Simulation summary

DFT (PBEsol) run on L12 Ni₃Pd finished: Drude plasma energy (mean over directions) = 6.999 eV, resistivity times mean free path, ρλ (mean over directions) = 4.300 10⁻¹⁶ Ω m², energy of mixing from Ni and Pd in the Fm-3m structure = 31.93 meV/atom, Poisson's ratio (Hill average) = 0.307, longitudinal speed of sound in a polycrystal = 5.820 km/s, transverse speed of sound in a polycrystal = 3.068 km/s
DFT (PBEsol) run on face-centered cubic Ni (remark: doubtful) finished: Drude plasma energy (mean over directions) = 7.200 eV; vs experiment: plasma energy 4.88 eV (Drude fit by eye to infrared optical constants)
DFT (PBEsol) run on PtAu in P4/mmm finished: Drude plasma energy (mean over directions) = 6.852 eV, Drude plasma energy (in the basal plane) = 7.051 eV, Drude plasma energy (along c) = 6.435 eV, resistivity times mean free path, ρλ (mean over directions) = 7.597 10⁻¹⁶ Ω m², resistivity times mean free path, ρλ (in the basal plane) = 6.987 10⁻¹⁶ Ω m², resistivity times mean free path, ρλ (along c) = 9.206 10⁻¹⁶ Ω m²
DFT (PBE) run on fcc Pt finished: Drude plasma energy (mean over directions) = 8.869 eV, resistivity times mean free path, ρλ (mean over directions) = 3.481 10⁻¹⁶ Ω m²; vs experiment: plasma energy 5.15 eV (Drude fit by eye to infrared optical constants)
DFT (PBEsol) run on Pd in Fm-3m finished: Drude plasma energy (mean over directions) = 7.473 eV, resistivity times mean free path, ρλ (mean over directions) = 4.070 10⁻¹⁶ Ω m²; vs experiment: plasma energy 5.67 eV (from infrared Drude fit, optical)
DFT (PBEsol) run on B2 MgAu finished: Drude plasma energy (mean over directions) = 8.855 eV, resistivity times mean free path, ρλ (mean over directions) = 8.674 10⁻¹⁶ Ω m², Poisson's ratio (Hill average) = 0.342, longitudinal speed of sound in a polycrystal = 3.601 km/s, transverse speed of sound in a polycrystal = 1.764 km/s, elastic Debye temperature = 228.2 K
DFT (PBEsol) run on FeW₃ in Fm-3m finished: Drude plasma energy (mean over directions) = 3.544 eV, resistivity times mean free path, ρλ (mean over directions) = 18.34 10⁻¹⁶ Ω m², energy of mixing from W and Fe in the Im-3m structure = 165.0 meV/atom, Poisson's ratio (Hill average) = 0.319, longitudinal speed of sound in a polycrystal = 5.085 km/s, transverse speed of sound in a polycrystal = 2.620 km/s
DFT (PBE) run on IrAl in R-3m finished: Drude plasma energy (mean over directions) = 4.311 eV, Drude plasma energy (in the basal plane) = 4.305 eV, Drude plasma energy (along c) = 4.323 eV, resistivity times mean free path, ρλ (mean over directions) = 23.24 10⁻¹⁶ Ω m², resistivity times mean free path, ρλ (in the basal plane) = 23.19 10⁻¹⁶ Ω m², resistivity times mean free path, ρλ (along c) = 23.34 10⁻¹⁶ Ω m²
DFT (PBE) run on Co₃Au in Pm-3m finished: Drude plasma energy (mean over directions) = 6.559 eV, resistivity times mean free path, ρλ (mean over directions) = 6.566 10⁻¹⁶ Ω m², energy of mixing from Au and Co in the Fm-3m structure = 148.8 meV/atom, Poisson's ratio (Hill average) = 0.284, longitudinal speed of sound in a polycrystal = 4.969 km/s, transverse speed of sound in a polycrystal = 2.729 km/s
PW91 run on L10 PdAu finished: Drude plasma energy (mean over directions) = 6.234 eV, Drude plasma energy (in the basal plane) = 6.409 eV, Drude plasma energy (along c) = 5.866 eV, resistivity times mean free path, ρλ (mean over directions) = 9.752 10⁻¹⁶ Ω m², resistivity times mean free path, ρλ (in the basal plane) = 8.738 10⁻¹⁶ Ω m², resistivity times mean free path, ρλ (along c) = 12.70 10⁻¹⁶ Ω m²
DFT (PBE) run on Ru2RhAl3 in P-3m1 finished: Drude plasma energy (mean over directions) = 5.590 eV, Drude plasma energy (in the basal plane) = 5.656 eV, Drude plasma energy (along c) = 5.456 eV, resistivity times mean free path, ρλ (mean over directions) = 10.23 10⁻¹⁶ Ω m², resistivity times mean free path, ρλ (in the basal plane) = 10.52 10⁻¹⁶ Ω m², resistivity times mean free path, ρλ (along c) = 9.689 10⁻¹⁶ Ω m²
DFT (PBEsol) run on L12 Pd₃Pt finished: Drude plasma energy (mean over directions) = 7.302 eV, resistivity times mean free path, ρλ (mean over directions) = 4.167 10⁻¹⁶ Ω m², energy of mixing from Pd and Pt in the Fm-3m structure = -22.41 meV/atom
r2SCAN+rVV10 run on AgPt in P4/mmm finished: Drude plasma energy (mean over directions) = 7.076 eV, Drude plasma energy (in the basal plane) = 7.883 eV, Drude plasma energy (along c) = 5.092 eV, resistivity times mean free path, ρλ (mean over directions) = 8.619 10⁻¹⁶ Ω m², resistivity times mean free path, ρλ (in the basal plane) = 6.936 10⁻¹⁶ Ω m², resistivity times mean free path, ρλ (along c) = 16.75 10⁻¹⁶ Ω m²
DFT (PBEsol) run on fcc Au finished: Drude plasma energy (mean over directions) = 8.928 eV, resistivity times mean free path, ρλ (mean over directions) = 8.369 10⁻¹⁶ Ω m², Poisson's ratio (Hill average) = 0.435, longitudinal speed of sound in a polycrystal = 3.272 km/s, transverse speed of sound in a polycrystal = 1.109 km/s, elastic Debye temperature = 146.0 K; vs experiment: plasma energy 8.83 eV (optical constants), Poisson's ratio 0.42, longitudinal speed of sound 3.24 km/s (polycrystal, 295 K), transverse speed of sound 1.2 km/s (approximate), Debye temperature 170 K (3-layer polytype, calorimetric, Debye curve fitted where Cm = half of 3R)
DFT (PBEsol) run on CoNiPt₂ in I4/mmm finished: Drude plasma energy (mean over directions) = 6.419 eV, Drude plasma energy (in the basal plane) = 6.777 eV, Drude plasma energy (along c) = 5.637 eV, resistivity times mean free path, ρλ (mean over directions) = 5.933 10⁻¹⁶ Ω m², resistivity times mean free path, ρλ (in the basal plane) = 5.184 10⁻¹⁶ Ω m², resistivity times mean free path, ρλ (along c) = 8.343 10⁻¹⁶ Ω m²
DFT (PBEsol) run on AlAg₃ in Pm-3m finished: Drude plasma energy (mean over directions) = 8.421 eV, resistivity times mean free path, ρλ (mean over directions) = 8.634 10⁻¹⁶ Ω m²